{"formula": "zinc-blende indium antimonide (110) surface", "sg": "F4̄3m, #216", "case": "13.9 Å film", "xc": "r2SCAN", "electron affinity [eV]": 3.94, "lab value": "electron affinity = 4.59 eV (single crystal, (110) face, photoelectric threshold minus gap)"}
{"formula": "potassium yttrium tetrafluoride (KYF₄)", "sg": "R3̄m, #166", "case": "(112̄0) surface plane, 8.1 Å film", "xc": "LDA", "surface energy [J/m²]": 0.58}
{"formula": "Ge", "sg": "Cmcm", "case": "(001) surface, 19.8 Å film, hydrogen-capped", "xc": "PBEsol", "distance between the film's outermost nuclei other than H [Å]": 17.31, "shortest distance between two atoms other than H [Å]": 2.442}
{"formula": "MnP-type rhodium germanide (100) surface", "case": "5.7 Å film", "xc": "PBEsol", "surface energy [J/m²]": 2.24}
{"formula": "hexagonal SnPt", "xc": "PBEsol", "volume [Å³ per atom]": 20.0, "lab value": "volume = 19.81 Å³/atom (diffraction)"}
{"formula": "Co₂Sb", "sg": "P4/nmm, #129", "case": "neutral interstitial O atom (Oᵢ), 24-atom cell", "xc": "PBEsol", "largest shift of a host atom [Å]": 0.196}
{"formula": "Co₂Ru (100) surface", "sg": "C2/m, #12", "case": "9.0 Å film", "xc": "PBEsol", "surface energy [J/m²]": 3.03}
{"formula": "Sn₄Pt (110) surface", "sg": "Ccce, #68", "case": "11.2 Å film", "xc": "r2SCAN+rVV10", "density of states within about 0.2 eV of the Fermi level [states/eV per atom]": 0.379}
{"formula": "AlInN₂", "sg": "P3m1, #156", "case": "Al-site Si (Si(Al)) (site 2 of 2), 1 in 8", "xc": "PBEsol", "calculated widest gap near the Fermi level [eV]": 0.347, "calculated gap between filled and empty levels [eV]": 0.000, "lab value": "Al0.5In0.5N (alloy, wurtzite, P63mc): optical gap = 2.56 eV (film, sputtered on sapphire, degenerate n-type 10^20-10^21 cm-3, Burstein-Moss shifted)"}
{"formula": "Al₃Ga₂P₂As₃ (010) surface", "sg": "Cm, #8", "case": "5.9 Å film", "xc": "PBE+D3", "electron affinity [eV]": 5.03}
{"formula": "Mo₂NbTaAs₈", "sg": "Cm, #8", "xc": "PET-OMAD-S (machine-learned potential)", "bulk modulus [GPa]": 137}
{"formula": "rock-salt titanium nitride (001) surface", "case": "12.7 Å film", "xc": "PBE", "work function [eV]": 2.92, "lab value": "TiN (Fm-3m): work function = 4.7 eV"}